Computed values

Calculations on Ga2In2N3As in Cm with PBEsol yield a vt (polycrystal) of 2.372 km/s and a ΘD (elastic) of 316.1 K.
With GW (G0W0 from r2SCAN), we obtain for silver gold selenide (AgAuSe) in P2_1/m a calculated band gap of 1.3 eV.
Calculations on sodium magnesium hafnium telluride (Na2MgHfTe4) in P2/m with r²SCAN yield a volume per atom of 29 Å^3/atom.
With PBEsol, we obtain for Pb4SSe3 in Pmmm a bulk modulus of 55 GPa.
Calculations on orthorhombic barium disilicide (+1.6% biaxial strain parallel to (010)) with GW (G0W0 from r2SCAN) yield a calculated smallest direct gap of 1.618 eV. Experimentally, BaSi2 (Pnma) has a smallest direct gap of 1.39 eV (film, 500 nm, 295 K, direct absorption edge from photocurrent spectrum).
Calculations on Lu2Mn3Fe in R-3m with PBEsol yield a C44 of 52.55 GPa and a largest atomic spin magnetic moment of 1.671 Bohr magnetons.
With PBEsol, we obtain for calcium phosphide (CaP4) in P2_1/c (remark: doubtful) an εs of 13.
With PBEsol, we obtain for Sn4PbGeSi2 in Cm (+3% biaxial strain in the (001) plane, other dimensions held) a lowest zone-center optical phonon frequency (negative if imaginary) of 26.06 1/cm.